DFT-HSE06 predicts that NbCu3 (P63/mmc) has a density of states N(E) averaged over approximately EF ± 0.2 eV of 0.670 states/eV per atom. r2SCAN+rVV10 gives CaFeOSe (No. 4) (remark: doubtful: differences from other cells or methods may come from unequal k-meshes, smearings or other settings) a largest local magnetic moment (spin contribution) of 3.152 μB. In experiments on CaFeOSe (Cmc21), the ordered moment is 3.52 μB (for Fe, 5 K, powder neutron diffraction). HSEsol predicts that YAu2Ge2 (No. 139) has a lowest Γ-point phonon frequency excluding acoustic modes (imaginary reported as negative) of 37.37 cm⁻¹. GFN1-xTB (tight binding) gives InGaAlAs3 (No. 156) (+3% uniaxial strain along [0001], other dimensions held) an E(ε) − E(0) of 6.563 meV atom⁻¹ and a uniaxial stress (+ tensile, − compressive) of 2.933 GPa. MACE-MPA-0 (machine-learned potential) gives BaAu2P4 (No. 139) a V/N of 22.7 Å3/atom. Experiment gives BaAu2P4 (Fddd) a volume of 22.54 Å³/atom (293 K, diffraction). DFT (LDA) predicts that B2CO (I-42d) has a V/N of 6.2 Å3/atom. PBEsol+DMFT gives V6SnGe (No. 200) a maximum PM-phase persistent d-shell moment of 0.351 μB, a max. instantaneous d moment of 1.922 μB and a QP mass enhancement of 1.363. PET-MAD-S 1.6+D3(BJ) (machine-learned potential) gives Cu2In2S3Te (No. 5) an E_f of -0.58 eV per atom. r2SCAN+rVV10 predicts that Si2STeSe2 (Cm) has an E_f of -0.44 eV per atom. SevenNet-l3i5 (machine-learned potential) predicts that TaP (I41md) has a lowest Γ-point phonon frequency excluding acoustic modes (imaginary reported as negative) of 112.3 cm⁻¹. DFT (LDA) gives TaMo5Pt2 (No. 115) (remark: doubtful: it includes the strain energy of another functional's geometry) an E_f of -0.18 eV per atom. DFT-HSE06 gives La2AuGe (No. 38) (on the lattice of La2RhGe) a computed bandgap energy of 0.00 eV.